As measured, unstrained TiN (B1, Fm-3m) has a density of 5.432 g/cm³ (calculated from lattice constant). According to DFT-PBEsol, rock-salt titanium(III) nitride (Fm-3m) (ε_biax = -1% in the (110) plane) has a ρ of 5.607 g/cm³, a mean nearest-neighbor separation of 2.081 angstrom, a minimum distance from N to its nearest neighbors of 2.081 angstrom, a longest center-to-vertex distance in the N coordination polyhedron of 2.098 angstrom and a strain perpendicular to the (110) plane of 0.651 %.
According to r²SCAN+rVV10, nickelous bromide (R-3m) has a lowest optical phonon frequency at Γ (imaginary shown as negative) of 107.8 1/cm.
At the SevenNet-l3i5 (machine-learned potential) level, Mn3NiZn4 (Cmmm) shows an atomic volume of 13 Å³/atom.
At the DFT-r2SCAN level, a two-dimensional (2D) nanosheet of Sn2SeTe3 (lattice parameters set to W2SeTe3 values) shows a DOS within ~0.2 eV of EF of 0.596 states/eV per atom.
At the DFT-PBEsol level, Al3PAsSb (P3m1) shows a computed smallest direct gap of 0.520 eV.
According to optB88-vdW, HfMoS3Te (P3m1) (ε_biax = +2% in the (0001) plane) has a computed bandgap of 0.0 eV.
According to DFT-PBE, W2MoSi6 (C222) (+1.6% biaxial strain in the (100) plane) has a lowest optical phonon frequency at Γ (imaginary shown as negative) of 141.9 1/cm.
At the SevenNet-l3i5 (machine-learned potential) level, zinc tetraphosphide (P21/c) (lattice parameters set to CdP4 values) shows a bulk modulus K of 24 GPa.
Experimentally, Pb (P63/mmc) has a volume of 29.31 Å³/atom (diffraction). At the DFT-PBE level, hcp elemental lead (P63/mmc) shows an atomic volume of 33 Å³/atom.
At the MACE-MPA-0 (machine-learned potential) level, LiLaCu4Ge4 (P4mm) shows a C11 of 114.7 GPa, a C12 of 40.02 GPa, a C13 of 58.24 GPa, a C33 of 104.2 GPa and a C44 of -4.79 GPa.
At the PET-OMAD-S (machine-learned potential) level, GeSn3O8 (Pmmm) shows an atomic volume of 12 Å³/atom.
According to DFT-PBEsol, In4Al2P3Sb3 (Cm) (lattice parameters set to In4Al2P3As3 values) has a mean nearest-neighbor separation of 2.471 angstrom and a mean distance between the antimony site and the 4 closest atoms of 2.631 angstrom.
In the lab, ThSi2 (I41/amd) shows a volume of 20.35 Å³/atom (diffraction). According to DFT-r2SCAN, ThSi2 (I41/amd) has an atomic volume of 21 Å³/atom.
At the PET-OMat-S (machine-learned potential) level, HgGaTe2 (R-3m) shows a C44 of 8.10 GPa, a Poisson's ratio from the Hill-averaged bulk and shear moduli of 0.375, a polycrystalline P-wave velocity of 2.780 km s⁻¹, a shear sound speed (polycrystalline) of 1.244 km s⁻¹ and a Debye characteristic temperature from elastic data of 138.2 K.
At the PBE+U level, Mn2Ni2Nb2O9 (P-3c1) shows an atomic volume of 12 Å³/atom.
According to DFT-PBE, MoSi2-type AlAu2 (I4/mmm) has a lowest optical phonon frequency at Γ (imaginary shown as negative) of 52.02 1/cm.